First-principles data

Within SevenNet-l3i5 (machine-learned potential), orthorhombic HfGe (No. 62) is found to have a ΔH$_{f}$ of -0.66 eV per atom. Within GGA-PBEsol, UCo2Pt2Sn (Imm2) (1 + 1 superlattice) (remark: doubtful) is found to have an atomic volume of 15.7 A^3/atom. Within LDA, β-Sn (I41/amd) is found to have an atomic volume of 26.0 A^3/atom. In experiments on it, the volume is 27.05 Å³/atom (diffraction). Ba2ZrNbO6 (P4/mmm) (1 + 1 superlattice) was studied in MACE-MPA-0 (machine-learned potential), where its G$_{VRH}$ equals 75.23 GPa, its polycrystalline Young's modulus (Hill) equals 193.2 GPa, its Poisson's ratio ν$_{H}$ in the Hill approximation equals 0.284, its longitudinal sound velocity v$_{l}$ (polycrystalline) equals 6.346 km/s, its speed of sound (shear waves, polycrystal) equals 3.485 km/s and its Debye temperature (elastic) equals 470.3 K. Within HSE06, cubic CsKNbVN$_{4}$ (No. 216) (1/1 SL) is found to have a ΔH$_{f}$ of -0.84 eV per atom. Within GGA-PBEsol, trigonal Ni$_{6}$SnSb (No. 164) (2/2 SL) is found to have an atomic volume of 12.4 A^3/atom. tetragonal Eu$_{2}$Li$_{2}$Te$_{2}$HF (No. 115) (1/1 SL) was studied in PBEsol+U, where its maximum atom-resolved spin moment equals 6.739 μB. Within LDA (VWN), cubic Ir$_{3}$Sn (No. 221) is found to have a density of states within about 0.4 eV of the Fermi energy of 1.035 states/eV per atom. monoclinic AuIn$_{2}$Sn$_{2}$Sb (No. 13) (2/2 SL) was studied in r²SCAN, where its atomic volume equals 27.7 A^3/atom. orthorhombic YNiPtB$_{2}$C (No. 67) (1/1 SL) was studied in MACE-MPA-0 (machine-learned potential), where its G$_{VRH}$ equals 75.23 GPa, its polycrystalline Young's modulus (Hill) equals 198.3 GPa, its Poisson's ratio ν$_{H}$ in the Hill approximation equals 0.318, its longitudinal sound velocity v$_{l}$ (polycrystalline) equals 5.678 km/s, its speed of sound (shear waves, polycrystal) equals 2.934 km/s and its Debye temperature (elastic) equals 428.1 K. tetragonal GdYIn$_{2}$Al$_{4}$ (No. 123) (2/2 SL) was studied in r²SCAN (remark: doubtful: it includes the strain energy of another functional's geometry), where its ΔH$_{f}$ equals -0.41 eV per atom. Within MGGAC, trigonal YLuH$_{2}$ClI$_{3}$ (No. 156) (2/2 SL) is found to have a direction-averaged hole mass m$_{h}$ (harmonic mean) of 1.483 m_0. monoclinic TiRh$_{2}$ (No. 12) was studied in r²SCAN, where its density of states within about 0.4 eV of the Fermi energy equals 0.706 states/eV per atom. Within r2SCAN+SOC, trigonal ordered Hf$_{2}$OsAl$_{1.5}$In$_{1.5}$ (No. 164) (2/2 SL) is found to have a computed energy band gap of 0.00 eV. monoclinic TlInSn$_{2}$Bi$_{2}$ (No. 6) (1/1 SL) was studied in PET-OMAD-S (machine-learned potential), where its atomic volume equals 28.4 A^3/atom. hexagonal Ni$_{3}$Sn (No. 194) was studied in SCAN, where its density of states within about 0.4 eV of the Fermi energy equals 0.811 states/eV per atom. Within r2SCAN+D3(BJ), Zr2Ta2SeSTe6 (P3m1) (2 + 2 superlattice) is found to have a density of 7.229 g/cm³, a ⟨d$_{NN}$⟩ of 2.754 angstrom, a lattice parameter along the a axis of 3.772 angstrom, a lattice parameter c of 52.98 angstrom, an average bond length from Se to its 3 closest atoms of 2.667 angstrom and an average bond length from S to its 3 closest atoms of 2.553 angstrom. rhombohedral CeSnO$_{4}$ (No. 166) (2/2 SL) was studied in r²SCAN, where its atomic volume equals 12.2 A^3/atom. Within HSE06, orthorhombic ordered Mn$_{2}$FeAl$_{0.5}$Ga$_{0.5}$ (No. 47) (1/1 SL) is found to have a computed energy band gap of 0.00 eV. Within MACE-MPA-0 (machine-learned potential), tetragonal MgTaAu$_{2}$ (No. 123) is found to have a bulk elastic modulus of 123 GPa. Within HSE06+D3, trigonal ordered Hf$_{0.5}$Ti$_{0.5}$S$_{2}$ (No. 164) (1/1 SL) is found to have an electron effective mass m* of 0.75 m_0. Sc2Hf4AsP (C2/m) (2 + 2 superlattice) was studied in GGA-PBEsol, where its computed energy band gap equals 0.00 eV. Within revM06, orthorhombic GeS is found to have a computed energy band gap of 3.19 eV. Experimentally, GeS (Pnma) has a band gap of 1.6 eV. Within EAM (force field), orthorhombic Ti$_{4}$Ni$_{3}$Pt$_{3}$ (No. 38) (1/1 SL) is found to have a Debye temperature (elastic) of 260.7 K. A 2D slab of Sb$_{2}$S$_{2}$Te (double layer, interlayer rotation 180°, S–S eclipsed across the interface) was studied in TASK, where its computed energy band gap equals 1.52 eV. monoclinic Sr$_{2}$Li$_{2}$BiSbTe$_{6}$ (No. 6) (1/1 SL) was studied in HSE06, where its computed energy band gap equals 1.51 eV. Within r2SCAN+rVV10, a 2D slab of Ni$_{3}$GeTe$_{2}$ is found to have a ΔH$_{f}$ of -0.19 eV per atom. Within PET-OMAD-S (machine-learned potential), HfZrGa2Sn4 (Cmme) (2 + 2 superlattice) is found to have an atomic volume of 20.8 A^3/atom. Within SevenNet-0 (machine-learned potential), orthorhombic Co$_{2}$NiCuAl$_{4}$ (No. 25) is found to have an atomic volume of 12.2 A^3/atom. monoclinic Al$_{2}$SeSBr$_{2}$ (No. 6) was studied in PBEsol+D3 (remark: doubtful), where its direction-averaged hole mass m$_{h}$ (harmonic mean) equals 1.009 m_0. Within GGA-PBEsol, orthorhombic ordered ZrSi$_{0.5}$Ge$_{1.5}$ (No. 38) is found to have an atomic volume of 17.3 A^3/atom. MgPbP2 (I-42d) was studied in TASK, where its electron effective mass m* equals 0.20 m_0.